DFT results

zinc(II) oxide (ZnO) (space group Pbca), (100) surface, 8.2 Å thick
functional: vdW-DF2
ionization potential: 5.95 eV
experiment: ZnO (P63mc): ionisation energy = 7.82 eV (photoemission threshold)

Pb3SnSSe3 (space group Cm), (010) surface, 4.2 Å thick
functional: PBEsol
ionization potential: 4.73 eV

MgSi2O5 (space group Cmcm), (001) surface, 19.2 Å thick
functional: HSE12s
ionization potential: 8.76 eV

CASN (CaAlSiN3) (space group P2_1), (100) surface, 14.7 Å thick
functional: optB86b-vdW
ionization potential: 3.88 eV

NbVO5 (space group P21/m), (010) surface, 9.2 Å film
functional: PBEsol+U
ionization potential: 6.44 eV

PdN2O6, neutral oxygen-site vacancy (site 1 of 3) in a sheet, cell size N_atoms = 36
functional: HISS
remark: doubtful
ionization potential: 9.25 eV

CdS (space group R3m), (11-20) surface, 6.2 Å film
functional: PBEsol
ionization potential: 5.99 eV
experiment: CdS (P63mc): ionisation energy = 7.26 eV (photoemission)

In3SeF7, bromine substitutional on fluorine (site 1 of 3) in a sheet, site fraction 1/21
functional: r2SCAN
remark: doubtful
ionization potential: 7.88 eV

CsYSnCl6 (space group P312), (11-20) surface, 7.2 Å thick
functional: HSE06
ionization potential: 7.31 eV

Y2NiAs2 (space group P6_3/mmc), (11-20) surface, 8.1 Å thick
functional: r2SCAN+rVV10
ionization potential: 3.81 eV

CdHg2Se2Te (space group Cmc2_1), (100) surface, 19.8 Å thick
functional: r2SCAN
ionization potential: 5.45 eV

RbCl2 (space group I4/mmm), (100) surface, 4.5 Å thick
functional: TASK
ionization potential: 6.51 eV

magnesium germanium nitride (MgGeN2) (space group I-42d), (110) surface, 5.0 Å thick
functional: revTPSS
ionization potential: 5.07 eV

Ge3SiC (space group Cm), (010) surface, 5.5 Å thick
functional: HSE06
ionization potential: 4.80 eV

BaFeO6I (space group P312), (11-20) surface, 7.9 Å thick
functional: HSE06
remark: not the ground state
ionization potential: 6.78 eV

CaMgP2Se6, neutral magnesium on the selenium site in a sheet, cell size N_atoms = 30
functional: PBEsol
remark: doubtful
ionization potential: 5.58 eV